DFT results

MnCuAl4 in I422 by SCAN -> net spin moment 0.23 Bohr magnetons per atom
ZrMn2 in Fd-3m, on the lattice of ZrV2 by PW91 -> density of states N(E) averaged over approximately E_F ± 0.2 eV 1.136 states/eV per atom, spin polarization ratio near the Fermi energy 50.83 %, maximum local spin moment 1.393 μB
MnPd3 in Pm-3m, on the lattice of MnNi3 by DFT-PBE -> calculated band gap E_g 0.00 eV
MnFe7 in P2/m by DFT-PBE -> volume 11.4 A^3/atom
wurtzite magnesium oxide in P6₃mc, hexagonal, +0.8% strain applied along the [11-20] axis by MACE-MPA-0 (machine-learned potential) -> volume 12.1 A^3/atom [experiment: unstrained MgO (Fm-3m): volume 9.31 Å³/atom (296 K, diffraction)]
Cd2SeTe in P3m1, +1.6% biaxial strain in the (0001) plane by HSE06@PBE -> calculated smallest direct gap 0.839 eV
CuCo₅S₈ in F-43m, cubic, biaxially strained by +1% in the (111) plane by PET-OMat-S (machine-learned potential) -> volume 14.9 A^3/atom
Re₂Zn in I4/mmm, tetragonal by PET-OMAD-S (machine-learned potential) (remark: without LO-TO splitting) -> highest Γ-point phonon frequency 231 cm^-1
Au₂CuGe₃ in P-3m1, trigonal by DFT-PBE -> density of states N(E) averaged over approximately E_F ± 0.4 eV 0.363 states/eV per atom
BaSrZrHfO₆ in Pmmm, orthorhombic, pressure: 7.5 GPa by SevenNet-l3i5+D3(BJ) (machine-learned potential) -> volume 14.0 A^3/atom
HfGeSi2O8 in Pm, +1.5% biaxial strain in the (010) plane by optB86b-vdW -> direction-averaged hole mass m_h (harmonic mean) 1.713 m0
Hf₄ZrSe₁₀ in P-3m1, trigonal, biaxially strained by +2.4% in the (0001) plane by PBE+D3(BJ) -> E_strain 11.48 meV/atom, mean in-plane stress σ_∥ (positive = tensile) 3.077 GPa
CaF2-type nickel disilicide by DFT (LDA) -> volume 12.8 A^3/atom [experiment: volume 13.17 Å³/atom (diffraction)]
GeSi in Fm-3m by CHGNet 0.3.0 (machine-learned potential) -> polycrystalline P-wave velocity 5.172 km/s, aggregate shear-wave velocity V_S 2.152 km/s, elastic Debye temperature θ_D 279.1 K
Ga₂SeTe₂, atomically thin sheet by DFT-r2SCAN -> density of states N(E) averaged over approximately E_F ± 0.2 eV 0.361 states/eV per atom
BST50 in Fm-3m, cubic by DFT (LDA) -> volume 11.9 A^3/atom